r2SCAN+rVV10 predicts that CoTeO3 (cobalt tellurite) (Pnma) has a net magnetic moment of 0.00 μB/atom.
DFT (r2SCAN) gives CsSnI2Cl (P4/mmm) a net magnetic moment of 0.00 μB/atom.
r2SCAN+rVV10 gives KSbF4 (P-42_1m) a volume of 18.0 Å³/atom. Experiment gives KSbF4 (Pmmn) a volume of 17.79 Å³/atom (diffraction).
DFT (r2SCAN) predicts that PtBe (P2_13) has a net magnetic moment of 0.00 μB/atom.
DFT (r2SCAN) predicts that LiMgVO4 (I-4) has a density of 2.67 g/cm³, an energy above competing phases of 100 meV/atom and a cohesive energy of 5.40 eV/atom.
r2SCAN+rVV10 predicts that Cs2PtI2Cl4 (I4/mmm) has a density of 4.95 g/cm³, an energy above competing phases of 30 meV/atom and a cohesive energy of 3.11 eV/atom.
DFT (r2SCAN) gives GdHfIr2 (Fm-3m) a calculated band gap of 0.00 eV.
DFT (r2SCAN) predicts that Ni3Al6Si (Fmm2) has a formation energy of -0.46 eV/atom.